Simulation summary

Crystal; Space group; System; Method; Remark; Result; experiment
cubic CsNaLaRuO6; F-43m; -; MACE-MPA-0 (machine-learned potential); -; lowest optical phonon at the zone centre (negative if imaginary) -68.27 cm⁻¹; -
trigonal SrZrWO6; P312; -; PET-OMat-S (machine-learned potential); -; volume 15.2 Å³/atom; -
monoclinic Y2ZnSnN4; Pm; -; HSE; -; calculated band gap 1.15 eV; -
monoclinic Pb2Sn2HgS5; Cm; Cm atomic arrangement with 14% mixed pairs; HSE; -; calculated band gap 1.02 eV; -
hexagonal PuSi2; P6/mmm; -; MACE-MPA-0 (machine-learned potential); not the ground state; lowest optical phonon at the zone centre (negative if imaginary) 101.1 cm⁻¹; -
orthorhombic Zr2MoCoIr2Si3; Amm2; -; GGA-PBEsol; -; volume 14.7 Å³/atom; -
orthorhombic HfZr6In; Amm2; -; GGA-PBEsol; -; density of states within about 0.4 eV of the Fermi level 1.217 states/eV per atom; -
anatase TiO2; -; -1.5% [100] uniaxial strain, lateral dimensions fixed; HSE06+BSE; -; "binding energy of the lowest direct exciton 0.363 eV; energy of the lowest bright exciton 3.732 eV; onset of strong absorption (10 per μm) 3.590 eV; reflectance at 589 nm 19.02 %; refractive index at 589 nm 2.547"; "TiO2 (I41/amd): exciton binding = 0.18 eV (for the direct exciton, relative to the direct gap, at 20 K, by photoemission and ellipsometry, on an n-doped single crystal); unstrained TiO2 (anatase, I41/amd): refractive index = 2.55 (visible)"
rhombohedral GaAl4N2P3; R3m; -; BEEF-vdW; -; volume 16.8 Å³/atom; -
monoclinic CaCuO2; P21/m; -; PBEsol+DMFT; -; "largest lasting moment of a d shell in the paramagnet 0.846 μB; largest instantaneous moment of a d shell 0.937 μB"; -
rhombohedral ordered Cd0.2Hg0.6Zn0.2Te; R3m; -; MACE-MPA-0+D3(BJ) (machine-learned potential); -; energy of formation -0.19 eV/atom; -
cubic AgInSn; F-43m; -; vdW-DF3-opt1; -; energy of formation 0.14 eV/atom; -
PbSrHf2O6; P4/mmm; at 6 GPa; LAK; -; volume 13.8 Å³/atom; -
T′-La2CuO4; -; [001]–[110] shear strain: +5.4%; mBEEF; -; "density of states within about 0.2 eV of the Fermi level 0.108 states/eV per atom; energy relative to the unstrained cell 5.226 meV/atom; shear stress 2.240 GPa"; -
HfSn2O6; P-31m; -; GW (G0W0@HSE06); -; calculated smallest direct gap 5.252 eV; -
tetragonal CaCu6Ge2; P4/mmm; -; r²SCAN; -; "density of states within about 0.2 eV of the Fermi level 0.271 states/eV per atom; shear modulus (Hill average) 43.65 GPa; Young's modulus (Hill average) 114.9 GPa; elastic constant C11 189.2 GPa; elastic constant C12 26.98 GPa; elastic constant C13 87.85 GPa"; -